crystal; space group; experimental value; method; remark; cell volume per atom [Å³ per atom]
Mn3B2; P4/mbm; -; DFT-PBEsol; -; 8
thallous bromide (TlBr); P6₃/mmc; TlBr (Pm-3m): volume = 31.52 Å³/atom (diffraction); DFT-PBEsol; -; 35
RuCo4Si5; P4/mmm; -; PET-OMat-S (machine-learned potential); -; 11
C2 Ge1 Si2; Cm; -; DFT (LDA); -; 12
Sr2IrCd2; C2/m; -; hybrid DFT (HSE06); -; 29
CaTiF6; R-3m; -; PET-MAD-S 1.6 (machine-learned potential); -; 12
CsLi5Bi2; P3m1; -; PET-MAD-S 1.6+D3(BJ) (machine-learned potential); -; 28
ordered Ta₀.₅Nb₀.₅C; I4₁/amd; -; r2SCAN+SOC; -; 11
Al4 As1 Ga1 P4; Cm; -; DFT (r2SCAN); -; 21
Ge3 Ni1 Pt2 Ti2 Zr1; Cm; -; r2SCAN+rVV10; -; 17
Al4 Cu1 Ni1 Pt2; Pmmm; -; MACE-MPA-0 (machine-learned potential); doubtful: it relaxed to a cell whose proportions differ from the given one's by over 8%; 14
CoCuInSb; Pmn21; -; DFT (LDA); -; 16
Ga1 In3 P3 Sb1; Amm2; -; vdW-DF3-opt1; -; 26
ordered Li₂S₀.₅Se₀.₅; P4/mmm; -; DFT (r2SCAN); -; 16
Bi4 S1 Se1 Te4; Cm; -; r2SCAN+D3(BJ); -; 32
Mg1 N4 W2 Zn1; Imm2; -; DFT (r2SCAN); -; 10
Sr6AlInO2; Fm-3m; -; rSCAN; -; 28
Ir1 Mo1 Ru5 W1; Amm2; -; HISS; -; 14
HfZrTi6Ge4; Amm2; -; hybrid DFT (HSE06); -; 17
Pb3 Sn1 Ti12; Imm2; -; r2SCAN+rVV10; -; 18
Al2 Co6 Fe3 In1; Immm; -; DFT (r2SCAN); -; 12
Ge1 Pt2 Si1 Ta2; Pmn2₁; -; DFT-PBEsol; -; 15
Ba4Mg5La; P4/mmm; -; SevenNet-0 (machine-learned potential); -; 39
ThPt2; I4/mmm; -; DFT (r2SCAN); -; 21
Bi2 Ce1 La1 Ni2; P4̄m2; -; PET-OMat-S (machine-learned potential); -; 25
Sr3CoC3P2N; Pm; -; DFT (r2SCAN); -; 21
Bi1 Ga1 Sr1; Pnma; -; MACE-MPA-0 (machine-learned potential); -; 32
Co3 Ni2 Pd1; P4/mmm; -; DFT (r2SCAN); -; 12
Ag1 Ca3 Pd3 Sr1; Pmm2; -; DFT (r2SCAN); -; 23
Mg1 Mn1 Se6 Zn4; P6̄; -; DFT-PBEsol; -; 22
Ni3 Sb1 Sn2; Cmcm; -; r2SCAN+rVV10; -; 17
V7Co6; R-3m; -; MACE-MPA-0 (machine-learned potential); -; 12